Simulation summary

[LAK] MgFeClI3, sheet (remark: doubtful): electron affinity = 4.75 eV
[PBEsol+D3(BJ)] orthorhombic lithium indium selenide(010) slab, film thickness 4.2 Å: computed smallest direct gap = 2.295 eV; vs experiment: bulk LiInSe2 (orthorhombic, Pna21): band gap 2.86 eV (direct)
[PBEsol] GaIn₃P₄(010) slab in Cm, film thickness 10.2 Å: surface energy = 0.70 J/m²
[PBE] Y₄As₃F₃ in P2/m: lattice constant a = 5.986 Å, lattice constant b = 4.356 Å, lattice constant c = 9.099 Å, β of the conventional cell = 97.13 °
[rVV10] TiHfS₂Se₂ in P2/m, two-dimensional crystal, 3-layer-thick film (remark: doubtful: the gap is so narrow that the bands may be crossed or inverted): computed smallest direct gap = 0.089 eV
[PBEsol] hexagonal GaInO₃(101̄0) slab in P6₃/mmc, film thickness 5.8 Å: computed smallest direct gap = 1.423 eV; vs experiment: bulk GaInO3 (β-Ga2O3 type, C2/m): band gap 3.3 eV (approximate)
[PBE] Au₄Ru in R3̄m, platinum at the ruthenium position, +1.5% biaxial strain in the (0001) plane (cubic {111}), 14.3% Pt substitution: density of states within about 0.4 eV of the Fermi level = 0.643 states/eV per atom, spin polarisation near the Fermi level = -7.37 %, net spin moment of the cell = 6.592 μB, largest spin moment on one atom = 0.931 μB
[HSE06] Zn2AsBr in R3m, (11-20) surface, 8.1 Å film: ionization energy = 5.68 eV
[PBEsol] ScYN₂(010) slab in C2/m, film thickness 8.3 Å: ionization energy = 2.96 eV
[PBEsol] NiIrLaAs₂ in P4/nmm: density of states within about 0.2 eV of the Fermi level = 0.525 states/eV per atom
[LDA] magnesium oxide (MgO) in Fm3̄m, (001)-oriented surface, film thickness 8.3 Å: ionization energy = 5.51 eV; vs experiment: MgO (Fm-3m): ionisation energy 6.7 eV (MIES)
[PBE+D3(BJ)] TiSnS2Se2 in P2/m: density of states within about 0.4 eV of the Fermi level = 0.295 states/eV per atom
[PBE] CdPbSeTe in P3m1: volume = 39.1 Å³ per atom
[PBE] TiZrBa₂O₆ in P4/mmm: computed band gap = 2.30 eV; vs experiment: TiZrBa2O6 (alloy, Pm-3m): band gap 3.3 eV (diffuse reflectance)
[PBE+D3(BJ)] SnCuO₂ in P4mm: volume = 15.3 Å³ per atom
[r2SCAN] RuWN₂ in P3m1, neutral carbon interstitial defect, 32-atom host supercell, chemical potentials taken from the elemental phases: formation energy = 5.51 eV
[PET-MAD-S 1.6 (machine-learned potential)] cubic boron arsenide(110) slab, film thickness 10.2 Å: surface energy = 1.61 J/m²
[PBE] WSSe, sheet (remark: doubtful): electron affinity = 4.09 eV
[MACE-MPA-0+D3(BJ) (machine-learned potential)] GaAl₂P₂As(112̄0) slab in P3m1, film thickness 5.9 Å: surface energy = 0.98 J/m²
[LDA] NaNO2 in Imm2, (010) surface, 5.4 Å film: surface energy = 0.51 J/m²
[PBE+D3(BJ)] α-bismuth(III) selenide, two-dimensional crystal, 1L: computed smallest direct gap = 1.284 eV; vs experiment: Bi2Se3 (tetradymite-type layered, R-3m): optical gap 0.63 eV (few layers, film, 3 layers, optical absorption)
[PBE] CuAu-ordered GaAlAs2 in P-4m2, neutral Al-on-Ga antisite, 32-atom cell, from the pure elements: formation energy = -0.28 eV
[PBEsol] Cd₆S₅Se in P3m1, arsenic at the sulfur position (site 5 of 5), with 20% arsenic: lattice constant a = 4.129 Å, lattice constant c = 20.95 Å, mean distance from the doped site to its 4 nearest neighbours = 2.643 Å, change in volume per atom = 1.577 %
[LDA] ZnPtZr₄(100) slab in C2/m, film thickness 16.3 Å: density of states within about 0.2 eV of the Fermi level = 1.119 states/eV per atom
[PBEsol] ZrTaC2 in P-3m1, V substituting for Zr (site 2 of 2), 1 in 9: density of states within about 0.4 eV of the Fermi level = 0.286 states/eV per atom
[LAK] calcium hexaboride (CaB₆) in Pm3̄m, (110)-oriented surface, film thickness 14.6 Å (remark: doubtful: it includes the strain energy of another functional's geometry): surface energy = 3.18 J/m²
[BLYP] NaKTe in Pnma: volume = 36.5 Å³ per atom; vs experiment: volume 33.78 Å³/atom (diffraction)
[PBEsol] RbTl3Ga4Se4Te4 in C222: density = 6.644 g/cm³, mean distance to the nearest neighbour = 2.717 Å, lattice constant a = 11.45 Å, lattice constant b = 11.80 Å, lattice constant c = 6.676 Å, mean distance from Tl to its 10 nearest neighbours = 3.455 Å
[revPBE+D3(BJ)] K₄Br₃Cl in Pm3̄m: computed band gap = 4.97 eV
[PBE] Ge₂Si in Pm, neutral missing silicon atom (site 4 of 4), calculated in a cell of 24 atoms: mean outward shift of the defect site's first shell of neighbours = -0.312 Å, largest shift of a host atom = 0.497 Å
[PBE] MnCoBaGe₂(010) slab in Fdd2, film thickness 5.3 Å: work function = 2.73 eV
[PBEsol] AuSrSi₃ in I4mm, arsenic at the silicon position (5-fold site), site fraction 1/15: substitution energy = 0.06 eV